Calculated properties

Task: estimate the r2SCAN meta-GGA result for O4 Ti1 W1 [Pmmm, no. 47] (under biaxial strain of +3% in the (100) plane).
Answer: first-shell W bond distance (max.) 2.055 Å and relative change in the (100) interplanar spacing -2.412 %

Q: What does DFT-LDA give for Pt1 Sn4 [Ccce, no. 68]?
A: The density of states within about 0.4 eV of the Fermi energy is 0.343 states/eV per atom.

In experiments on BaZrO3 (Pm-3m), the Debye temperature is 544 K (from elastic constants, ultrasonic pulse echo).
Q: What does SevenNet-l3i5 (machine-learned potential) give for cubic perovskite barium zirconium oxide?
A: The polycrystalline longitudinal elastic wave velocity v$_l$ is 6.690 km s⁻¹, the aggregate shear-wave velocity V$_S$ is 3.853 km s⁻¹ and the elastic Debye temperature θ$_D$ is 511.8 K.

Q: What does r2SCAN meta-GGA give for γ-TiCu?
A: The density of states within about 0.2 eV of the Fermi energy is 0.558 states/eV per atom and the ⟨v$_F$⟩ is 4.041 10⁵ m/s.

Task: estimate the SevenNet-0 (machine-learned potential) result for Ba3 O7 Os1 Zr1 [I4mm, no. 107].
Answer: frequency of the lowest Γ-point optical mode (negative values denote imaginary frequencies) 55.64 cm-1

Measurements on In0.5Ga0.5N (alloy, wurtzite, P63mc) find a band gap of 1.75 eV (film, 295 K, optical absorption).
Q: What does HSE06@PBE give for ordered In$_{0.5}$Ga$_{0.5}$N [P3m1, no. 156] (-1% uniaxial deformation along [0001])?
A: The calculated E$_g$^dir is 1.343 eV.

Q: What does DFT (PBEsol) give for Fe2PtPd [Cmmm] (at 4 GPa)?
A: The length of lattice vector a is 5.329 Å, the lattice parameter b is 7.405 Å, the lattice constant c is 2.663 Å, the D$_{calc}$ is 13.06 g cm⁻³, the mean nearest-neighbor separation is 2.641 Å and the shortest center-to-vertex distance in the Fe coordination polyhedron is 2.641 Å.

Q: What does DFT-LDA give for Ge3 Si2 Sn1 [Imm2, no. 44] (-2% uniaxial deformation along [010])?
A: The E(ε) − E(0) is 3.901 meV per atom and the tension-positive uniaxial stress is -2.685 GPa.

Task: estimate the DFT (PBE) result for Li1 Zn3 [P6$_3$/mmc, no. 194].
Answer: calculated E$_{gap}$ 0.00 eV

Experimentally, ZnSe (F-43m) has a band gap of 2.7 eV (bulk).
Q: What does HSE06@PBE give for zinc monoselenide?
A: The calculated E$_g$^dir is 2.119 eV.

Q: What does DFT (PBE) give for infinite-layer CaCuO$_2$?
A: The density of states within about 0.2 eV of the Fermi energy is 0.181 states/eV per atom, the ⟨v$_F$⟩ is 6.585 10⁵ m/s, the ħω_p (directional average) is 4.227 eV, the intraband plasma frequency ω$_p$ (E ∥ ab) is 5.161 eV, the Drude plasma energy ħω_p along the c axis is 0.565 eV and the directionally averaged resistivity–mean free path product is 18.87 10⁻¹⁶ Ω m².

Q: What does DFT-LDA give for B3 N2 P1 [P3m1, no. 156] (remark: doubtful: it includes the strain energy of another functional's geometry)?
A: The formation enthalpy is -0.75 eV/atom.

Task: estimate the r2SCAN meta-GGA result for Re1 S2 Sn1 Te2 [Imm2, no. 44] (under biaxial strain of +1% in the (100) plane).
Answer: density of states within about 0.4 eV of the Fermi energy 0.349 states/eV per atom, E(ε) − E(0) 0.672 meV per atom and direction-averaged in-plane stress σ$_{ip}$ (positive for tension) 0.504 GPa

Q: What does DFT (PBEsol) give for NiAgCu2 [P21/m] (-3% biaxial strain in the (010) plane)?
A: The E(ε) − E(0) is 17.24 meV per atom and the direction-averaged in-plane stress σ$_{ip}$ (positive for tension) is -7.347 GPa.

Q: What does DFT (PBE) give for Al1 Au1 Cr4 S8 [F$\bar{4}$3m, no. 216] (ferromagnetic (001) planes stacked antiferromagnetically)?
A: The calculated E$_{gap}$ is 0.87 eV.

Q: What does r2SCAN meta-GGA give for In1 Li2 Sn1 [Fm$\bar{3}$m, no. 225] (8 GPa)?
A: The cell volume per atom is 16.8 Å³ per atom.

Q: What does r2SCAN+D3(BJ) give for MgSn5O6 [Pm] (at 7.5 GPa)?
A: The calculated E$_g$^dir is 1.075 eV.

Q: What does DFT (PBE) give for Cd1 Hg2 Te3 [C2, no. 5] (-1.5% uniaxial deformation along [100])?
A: The cell volume per atom is 34.3 Å³ per atom.

Task: estimate the optB88-vdW result for Sn2PbSi [Pmm2] (on the lattice of Sn2GeSi).
Answer: calculated E$_{gap}$ 0.00 eV

Task: estimate the r2SCAN meta-GGA result for Ti2PtPdSi4 [Pm] (+2% uniaxial strain along [010], other dimensions held).
Answer: mean nearest-neighbor separation 2.443 Å, shortest center-to-vertex distance in the Ti coordination polyhedron 2.435 Å and first-shell Ti bond distance (max.) 2.864 Å

Experiment gives BaZr0.5Sn0.5O3 (alloy, Pm-3m) a band gap of 4.2 eV (UV-vis diffuse reflectance at room temperature).
Task: estimate the DFT-LDA result for Ba2ZrSnO6 [Fm-3m].
Answer: calculated E$_{gap}$ 4.04 eV

Q: What does revTPSS give for Bi7 Pt4 Sb1 [R3, no. 146]?
A: The density of states within about 0.4 eV of the Fermi energy is 0.341 states/eV per atom.

Task: estimate the DFT (PBE) result for ordered FeGa$_{0.5}$Al$_{0.5}$ [P4/mmm, no. 123].
Answer: D$_{calc}$ 7.211 g cm⁻³, mean nearest-neighbor separation 2.496 Å, length of lattice vector a 2.889 Å, lattice constant c 5.749 Å and Fe-site bond length averaged over the 12 nearest neighbours 2.626 Å

Task: estimate the PET-OMat-S (machine-learned potential) result for C3 Ge3 Pb1 Si5 [P3m1, no. 156].
Answer: frequency of the lowest Γ-point optical mode (negative values denote imaginary frequencies) 43.42 cm-1